Computed values

* hexagonal Cd3BiNAs2 [P-6m2], pressurized to 3 GPa: r2SCAN meta-GGA V/N 25.3 Å^3/atom
* Al2AsSb [P4/mmm], at 4 GPa: DFT (PBEsol) V/N 19.9 Å^3/atom
* Cu3PS4 [Pm]: PET-OMAD-S (machine-learned potential) V/N 17.0 Å^3/atom; vs experimental value: Cu3PS4 (Pmn21): volume 17.52 Å³/atom (diffraction)
* orthorhombic zinc tin oxide ZnSnO2 [Imma]: rev-vdW-DF2 V/N 17.3 Å^3/atom
* hexagonal In2SbF [P-6m2]: rev-vdW-DF2 V/N 25.1 Å^3/atom
* hexagonal GaBNAs [P-6m2], pressurized to 1 GPa: PBE+D3(BJ) V/N 16.1 Å^3/atom
* hexagonal ordered Ge0.75Si0.25 [P63mc]: MACE-MPA-0 (machine-learned potential) V/N 22.6 Å^3/atom
* rhombohedral ordered Zn0.5Cd0.5Ge0.5Si0.5O3 [R3]: DFT (PBEsol) V/N 10.2 Å^3/atom
* monoclinic ordered Zr0.25Ti0.75Si0.5Ge0.5 [Pm]: r2SCAN meta-GGA V/N 16.2 Å^3/atom
* monoclinic tungsten molybdenum sulfide WMo2S6 [Cm], +1.5% [010] uniaxial strain: MACE-MPA-0+D3(BJ) (machine-learned potential) V/N 17.8 Å^3/atom
* In2Al4Sb3As3 [Cm]: MACE-MPA-0 (machine-learned potential) V/N 28.2 Å^3/atom
* TiRu3Al6 [Amm2], +2% biaxial strain in the (010) plane: r2SCAN meta-GGA V/N 14.5 Å^3/atom